Simulation summary

According to GGA-PBE, Ca2Ir (No. 140) has a density of 5.92 g/cm³, a cohesive energy of 4.01 eV/atom and a states at Fermi level of 0.58 per eV per atom.
At the r2SCAN+rVV10 level, FrHf2N3 (0001) (No. 164) shows an ionization energy of 1.42 eV.
At the HSE level, Li2TiMoO6 (No. 34) shows a calculated least direct gap of 3.19 eV.
At the r²SCAN level, BaNb2O3(PO4)2 (No. 155) shows a calculated least direct gap of 3.12 eV. When BaNb2O3(PO4)2 (R-3m) is measured, the band gap is 3.55 eV (powder, UV/Vis spectroscopy).